DFT results

PBE+D3(BJ) predicts that an ultrathin sheet of Zr3TaTe8 (P2/m) (2 monolayers) (remark: doubtful) has a D(E) averaged from about 0.2 eV below to about 0.2 eV above E_F of 0.479 states/eV per atom. PBEsol gives the rutile SnO2(1 0 0) surface (slab thickness = 4.8 Å) an ionisation energy of 8.05 eV. Experiment gives SnO2 (rutile, P42/mnm) an ionisation energy of 8.5 eV. SevenNet-l3i5 (machine-learned potential) gives an ultrathin sheet of LiFeI4 (C2/m) (1L) (remark: doubtful: it includes the strain energy of another functional's geometry) a heat of formation of -0.54 eV/atom. r²SCAN predicts that Sn2SiGe3 (P3m1) (remark: doubtful) has a D(E) averaged from about 0.2 eV below to about 0.2 eV above E_F of 0.028 states/eV per atom. PBEsol predicts that ordered Mo0.5W0.5O2 (Pc) has a heat of formation of -2.03 eV/atom. PBE predicts that the PdNiAg2(1 1 0) surface (Pmmm) (slab thickness = 4.6 Å) has a surface energy of 1.00 J/m². r²SCAN gives a Si dopant on a Sb site (site 2 of 4) in Ga3Al3As2Sb4 (P1) (substitution level 1/8) a unit cell dimension a of 4.153 Å, a b lattice parameter of 6.946 Å, a c-axis length of 11.13 Å, a mean distance between the dopant and its 4 nearest neighbours of 2.431 Å and a lattice volume change on a per-atom basis of -2.327 %. PBE gives a slab cut parallel to the (100) plane of ordered Sn0.5Si0.5O2 (about 9 Å thick, orientation given in the ordered crystal's axes, with selenium in place of the outermost oxygen) an average nearest-neighbor distance of 1.907 Å, a thickness d from the bottommost to the topmost atom of 11.14 Å and a separation between a replacement atom and the closest atom in the rest of the thin film of 2.302 Å.